Computed values

Crystal, Symmetry, Case, Method, Remark, Calculated electronic band gap [eV], expt.
ordered Ta1.5Nb1.5B4, No. 2, -, vdW-DF2, -, 0.0, -
(100) CsBr2 surface, No. 139, 12.2 Å thin film, HLE17, -, 1.4, -
(111) vacancy-ordered double perovskite rubidium hexaiodopalladate surface, -, 12.8 Å thin film, HSE06, -, 0.9, -
IrSF, No. 156, -, EV93, -, 1.4, -
SrMgAu5, I-4m2, "(100) surface, 14.3 Å film", r²SCAN, -, 0.0, -
(110) GaGe2Sb surface, No. 122, 4.2 Å thin film, HSE06, -, 0.2, -
Cu2GeO3, Cc, -, HISS, -, 2.5, -
(10-10) CaHgSn surface, No. 186, 8.3 Å thin film, HSE06, -, 0.0, -
Mg2Mn2Te3Se, Fmm2, -, CAM-B3LYP, not the ground state, 4.8, -
Sc6NiZn5, No. 65, -, HSE06, -, 0.0, -
(001) Ca3VN3 surface, No. 63, 12.5 Å thin film, r²SCAN+D3(BJ), -, 0.4, -
(001) Sc2MoO6 surface, No. 136, 13.9 Å thin film, HSE06, -, 3.1, -
MnCo3, I4/mmm, "(100) surface, 3.5 Å film", HSE06, -, 0.0, -
ordered Al0.75Ga0.25N, No. 121, -, BLYP+D3(BJ), -, 3.7, "Al0.75Ga0.25N (alloy, P63mc): band gap 5.2 eV (film, doped, 295 K, photoluminescence)"
Nb2CN, P-6m2, -, HSE06, -, 0.0, -
As2Se3, C2/m, -, HSE06@PBE, -, 1.1, "As2Se3 (P21/c): band gap 1.99 eV (an indirect gap, at 10 K, by electroabsorption, on a single crystal)"
(100) Ta4Ga2C surface, No. 55, 3.6 Å thin film, HSE06, -, 0.0, -
(100) Y2Cu2Ga surface, No. 15, 9.1 Å thin film, HSE06, -, 0.0, -
Cu2ZnGeSe4 (copper zinc germanium selenide), No. 42, -, HSE12, -, 1.2, Cu2ZnGeSe4 (phase not stated): band gap 1.6 eV (direct)
CeH2P2O6, P-3m1, "sheet, 3 layers", HSE06+D3, doubtful: the cell may not be fully relaxed, 3.4, -
TaTiSi2, -, "(11-20)-oriented slab, ~7 Å slab cut parallel to the {110} planes of the cubic parent structure", PBEsol, -, 0.0, -
NiAg2Cu2Al5, No. 8, -, HSE06, -, 0.0, -
(100) Ag2CdSiS4 surface, No. 121, 11.0 Å thin film, PBEsol, -, 1.2, "bulk Ag2CdSiS4 (Pmn21): band gap 2.56 eV (powder, diffuse reflectance)"
(010) CuAlSeTe surface, No. 9, 16.3 Å thin film, HISS, -, 2.5, -